Computed values

| compound | symmetry | case | functional | remark | result | measured |
|---|---|---|---|---|---|---|
| orthorhombic AuCuSn₈ | C222 | -1.6% uniaxial strain along [010] | vdW-DF-cx | - | E_strain 1.006 meV atom⁻¹; uniaxial stress σ (positive in tension) -0.818 GPa | - |
| Al4NP2As | R3m | - | PET-MAD-S 1.6 (machine-learned potential) | without LO-TO splitting | highest Γ-point phonon frequency 705 cm⁻¹ | - |
| cubic Cs₂TlBiCl₆ | Fm3̄m | on the lattice of Cs2TlBiBr6 | DFT-PBE | - | calculated direct gap Eg,dir 2.752 eV | - |
| rutile HfO2 | P42/mnm | +2.4% uniaxial strain along [100] | DFT-PBE | - | calculated band gap 4.03 eV | unstrained HfO2 (phase not stated): band gap = 5.8 eV (approximate value) |
| HfWSe4 | - | sheet | PET-MAD-S 1.6 (machine-learned potential) | - | formation enthalpy -0.86 eV atom⁻¹ | - |
| trigonal Cu₂PbSnSe₅ | P3m1 | - | rev-vdW-DF2 | - | formation enthalpy -0.19 eV atom⁻¹ | - |
| FeB-type TiSi | Pnma | - | MACE-MPA-0 (machine-learned potential) | without LO-TO splitting | highest Γ-point phonon frequency 402 cm⁻¹ | - |
| monoclinic Pb₃ZrTi₂O₉ | Pm | -0.8% biaxial strain in the (010) plane | DFT-PBE | - | average volume per atom 14.2 Å3/atom | - |
| rhombohedral Mn₃TeO₆ | R3̄ | -2.25% biaxial strain in the (11-20) plane | DFT-PBEsol | not the ground state | magnetic moment 1.50 μB/atom | - |
| tetragonal HfZrSi₂O₈ | I4̄m2 | +0.8% biaxial strain in the (001) plane | DFT-PBE | - | calculated direct gap Eg,dir 4.892 eV | - |
| cubic perovskite CsCaBr3 | Pm-3m | - | GW (G0W0 from LDA) | - | calculated band gap 6.42 eV | - |
| monoclinic Gd₃Al₂P₄ | C2/c | - | PBE+U | - | formation enthalpy -0.96 eV atom⁻¹ | - |
| Ge3SiO8 | Cmmm | +1.5% biaxial strain in the (001) plane | AM05 | - | calculated band gap 2.15 eV | - |
| monoclinic GeSiN₂O | Cm | -3% uniaxial strain along [010] | DFT-PBE | - | E_strain 7.900 meV atom⁻¹; uniaxial stress σ (positive in tension) -6.000 GPa | - |
| hexagonal Pb₃FeN₃ | P6₃/m | - | DFT-PBE | - | DOS near EF (about ±0.4 eV) 0.603 states/eV per atom | - |
| tetragonal LiH₂N | I4̄ | - | PBE+D3(BJ) | - | formation enthalpy -0.58 eV atom⁻¹ | formation enthalpy = -179 kJ/mol (at 298 K, from a table of selected values) |